DFT results

monoclinic TaTiP2 (Pc, monoclinic) by r²SCAN -> cell volume per atom 16 A^3/atom
trigonal AuAg (P-3m1, trigonal), (10-11) slab, 9.6 Å film by r²SCAN -> calculated electronic band gap 0.0 eV
orthorhombic Ti2TaMoAl8 (Pmm2, orthorhombic), iron substitutional on aluminum (site 3 of 8), 1 in 16 by GGA-PBEsol -> near-Fermi-level density of states (DOS, window half-width ≈ 0.4 eV) 0.542 states/eV per atom, degree of spin polarisation around EF -0.02 %, total magnetic moment per cell 1.167 Bohr magnetons, highest spin magnetic moment among all atomic sites 1.376 Bohr magnetons
trigonal LiYCu2P2 (P-3m1, trigonal), (10-10) slab, 3.4 Å film by optB88-vdW (remark: doubtful: it includes the strain energy of another functional's geometry) -> surface energy 1.7 J/m²
Na2AgPO4 (I-42m), neutral P vacancy, 32-atom cell by MS2 -> calculated largest gap near EF 0.713 eV, calculated highest occupied to lowest unoccupied eigenvalue gap 0.462 eV
orthorhombic Sc2Se (Pnma, orthorhombic) by GGA-PBEsol -> near-Fermi-level density of states (DOS, window half-width ≈ 0.4 eV) 0.912 states/eV per atom
hexagonal Zr2PtPdAl2 (P-6m2, hexagonal), gold substitutional on palladium, 1 in 6 by DFT-LDA (remark: doubtful: it includes the strain energy of another functional's geometry) -> ΔE_sub 0.3 eV
rhombohedral Ta3Ru4Al (R-3m, rhombohedral), (11-20) slab, 6.6 Å film by r²SCAN -> calculated electronic band gap 0.0 eV
tetragonal MgZr2Pt2 (P4/mbm, tetragonal), neutral magnesium vacancy, 30-atom cell, from the pure elements by HSE (remark: doubtful: it includes the strain energy of another functional's geometry) -> formation energy E_f 2.3 eV
tetragonal Ti3TaRu2 (P4/mmm, tetragonal) by GGA-PBEsol (remark: without LO-TO splitting) -> highest optical phonon frequency at Γ 345 cm^-1
tetragonal PrCo2Si2 (I4/mmm, tetragonal) by r²SCAN -> near-Fermi-level density of states (DOS, window half-width ≈ 0.4 eV) 1.042 states/eV per atom, degree of spin polarisation around EF 49.38 %, highest spin magnetic moment among all atomic sites 1.891 Bohr magnetons
orthorhombic Al4PAsSb2 (Pmm2, orthorhombic), selenium substitutional on phosphorus, 1 in 4 by r²SCAN -> lattice constant a 4.199 Å, b 8.360 Å, cell length c 5.832 Å, doped-site bond distance d_avg, averaged over the 4 nearest neighbours 2.598 Å, volumetric strain based on volume per atom 0.886 %
Pt2S2SeTe (P2/m), neutral S-on-Se antisite, 24-atom cell, from the pure elements by DFT-LDA (remark: doubtful: it includes the strain energy of another functional's geometry) -> formation energy E_f -0.2 eV
Ga2BP3 (Cm) by HSE -> calculated largest gap near EF 1.532 eV, calculated highest occupied to lowest unoccupied eigenvalue gap 1.532 eV
HoCuAs2 (P4/nmm) by GGA-PBEsol -> lattice constant a 3.872 Å, cell length c 9.553 Å, mass per unit volume 8.772 g/cm^3, average nearest-neighbor distance 2.642 Å, smallest interatomic separation 2.463 Å; vs measured: a = 3.861, c = 9.8 Å (ZrCuSi2 type, 4.5 K, high-resolution neutron powder diffraction)
P2S7 (P-1), neutral P vacancy (site 1 of 2), 36-atom cell by r²SCAN+D4 -> total magnetic moment per cell 1 Bohr magnetons, highest spin magnetic moment among all atomic sites 0.347 Bohr magnetons
monoclinic In2Ga2N3As (Cm, monoclinic), neutral indium vacancy (next to 2 N), 32-atom cell by GGA-PBEsol -> near-Fermi-level density of states (DOS, window half-width ≈ 0.4 eV) 0.082 states/eV per atom
monoclinic Ir2Al8Ge (C2/m, monoclinic), (0 1 0) slab, 14.2 Å film by r²SCAN -> average nearest-neighbor distance 2.507 Å, vertical distance between the film's topmost and bottommost nuclei 11.94 Å, smallest interatomic separation 2.422 Å
monoclinic Hf2PtGa2 (C2/m, monoclinic), yttrium substitutional on hafnium (10-fold site), 1 in 12 by PET-OMat-S (machine-learned potential) -> ΔE_sub -0.1 eV
cubic VRuRhZn (F-43m, cubic) by GGA-PBEsol -> formation enthalpy -0.4 eV/atom
tetragonal LaHf2Pd9 (P4/mmm, tetragonal), neutral hafnium-on-palladium antisite (site 3 of 4), 24-atom cell, from the pure elements by r²SCAN+SOC (remark: doubtful: it includes the strain energy of another functional's geometry) -> formation energy E_f 2.5 eV
tetragonal Ca2Pd3GaGe4 (P-4m2, tetragonal), cadmium substitutional on gallium, 1 in 4 by GGA-PBEsol -> near-Fermi-level density of states (DOS, window half-width ≈ 0.4 eV) 0.399 states/eV per atom
Zr5Ge3O (P63/mcm), neutral Zr vacancy (17-fold site), 36-atom cell, from the pure elements by r²SCAN -> formation energy E_f 2.6 eV
trigonal YSc2 (P-3m1, trigonal), hafnium substitutional on yttrium, 1 in 9 by r²SCAN+D3(BJ) -> near-Fermi-level density of states (DOS, window half-width ≈ 0.4 eV) 1.598 states/eV per atom
NiCu5Al6 (Cmmm) by HSE -> calculated electronic band gap 0.0 eV
Mo2C (Pbcn), (110) surface, 11.1 Å film by r²SCAN+SOC -> near-Fermi-level density of states (DOS, window half-width ≈ 0.2 eV) 0.560 states/eV per atom
tetragonal LaIrAl3 (I4mm, tetragonal), (1 0 0) slab, 10.7 Å film by LDA (VWN) -> near-Fermi-level density of states (DOS, window half-width ≈ 0.2 eV) 0.737 states/eV per atom
monoclinic TaW3S5Se3 (Pm, monoclinic), vanadium substitutional on tungsten (next to 2 S and 4 Se), 1 in 6 by HSE06+D3(BJ) -> ΔE_sub -0.3 eV
orthorhombic Fe4NiAl3 (Cmmm, orthorhombic) by PET-OMat-S (machine-learned potential) -> formation enthalpy -0.2 eV/atom
MgCd5S4Te2 (P3m1), Br substituting for Te (next to 4 Cd), 1 in 8 by HSE -> calculated largest gap near EF 1.317 eV, calculated highest occupied to lowest unoccupied eigenvalue gap 0.000 eV
tetragonal PdS (P42/mmc, tetragonal), (1 0 1) slab, 15.1 Å film by r²SCAN+rVV10 -> ionization potential 5.7 eV
orthorhombic Y2AgNi3Ge4 (C222, orthorhombic), silicon substitutional on germanium (site 2 of 3), 1 in 12 by r²SCAN -> near-Fermi-level density of states (DOS, window half-width ≈ 0.4 eV) 0.432 states/eV per atom